Computed values

[r2SCAN] KNi2Se2(100) surface [I4/mmm, No. 139], 7.7 Å film: electron work function = 3.93 eV
[revPBE] L12 Ni3Mn(111) surface, 8.1 Å film: electron work function = 4.71 eV
[PBE] hcp Hf(11-20) surface [P63/mmc, No. 194], 4.8 Å film: electron work function = 3.37 eV [experiment: Hf (P63/mmc): work function 3.53 eV (Richardson plot, bulk metal, thermionic emission)]
[PBEsol] L11 NiCu(10-10) surface, 4.3 Å film: electron work function = 4.94 eV
[PBE+D4] γ′-Cu3Al(100) surface, 8.5 Å film: electron work function = 4.76 eV
[PBE] Co, (111)-oriented slab, about 8 Å thick, with Ni for the outermost Co: electron work function = 4.88 eV
[PBEsol] TiTaSiGe [Cm], (010) surface, 7.1 Å film: electron work function = 4.33 eV
[r2SCAN] Ru3Pt(100) surface [Imm2, No. 44], 8.1 Å film: electron work function = 4.75 eV
[WC] SrCaNi4As4 [C2/m], (010) surface, 8.2 Å film: electron work function = 3.70 eV
[PBEsol] MnP-type PdGe(001) surface, 12.4 Å film: electron work function = 4.53 eV
[LDA] perovskite LaRhO3(100) surface, 11.4 Å film: electron work function = 4.38 eV
[PBE] MnNiAlSi(110) surface [F-43m, No. 216], 6.0 Å film (remark: doubtful): electron work function = 4.67 eV
[PBEsol] B2 CoAl [Pm-3m], (110) surface, 22.2 Å film: electron work function = 4.88 eV
[r2SCAN] NiCr2Te4(001) surface [C2/m, No. 12], 11.9 Å film: electron work function = 4.77 eV
[PBEsol] Zr2CN(11-20) surface [R-3m, No. 166], 9.8 Å film: electron work function = 3.15 eV
[PBEsol] beta-tin Si(001) surface, 4.6 Å film: electron work function = 3.84 eV [experiment: Si (Fd-3m): work function 4.85 eV (single crystal, (001) face, 2x1 reconstructed clean surface)]
[PBE+D3(BJ)] ordered CuSe0.5Te0.5 [Pmm2, No. 25], 2D form, 3 layers (remark: doubtful): electron work function = 5.14 eV
[rev-vdW-DF2] Mo3ReS8, 2D form: electron work function = 4.57 eV
[r2SCAN] Ag2Al5 [R-3m], (11-20) surface, 4.3 Å film: electron work function = 4.26 eV
[PBE] WNi4 [I4/m], (001) surface, 3.6 Å film: electron work function = 4.96 eV
[PBEsol] CaMnFeAs2(100) surface [I-4m2, No. 119], 3.8 Å film: electron work function = 4.34 eV
[r2SCAN] Ba3LaAs2(100) surface [Immm, No. 71], 9.3 Å film: electron work function = 2.19 eV
[PBEsol] Co2AlSi2 [P-3m1], (11-20) surface, 3.9 Å film: electron work function = 4.90 eV
[r2SCAN+rVV10] AuSb2 [Pa-3], (001) surface, 10.0 Å film: electron work function = 4.40 eV
[PBE+D3(BJ)] Nb2CS2 [R-3m, No. 166], 2D form, 2 layers: electron work function = 5.55 eV
[PBEsol] CrPtTe4(10-10) surface [P-3m1, No. 164], 6.9 Å film: electron work function = 5.05 eV
[PBEsol] Ni3Al4(001) surface [C2/m, No. 12], 4.5 Å film: electron work function = 4.51 eV
[r2SCAN] L12 TiPt3(111) surface [Pm-3m, No. 221], 13.5 Å film: electron work function = 5.28 eV [experiment: work function 5.02 eV (single crystal, (111) face, ultraviolet photoelectron spectroscopy)]
[PBE] NiAl, (110)-oriented slab, about 12 Å thick: electron work function = 4.78 eV
[PBE+D4] S-phase MgCuAl2(010) surface, 4.6 Å film: electron work function = 3.79 eV
[PBE] Bi2Sb2SeTe5, neutral Bi vacancy (next to 1 Se and 5 Te) in a sheet, 20-atom cell (remark: doubtful): electron work function = 5.20 eV
[PW91] MoPb2(0001) surface [P6222, No. 180], 10.1 Å film: electron work function = 3.47 eV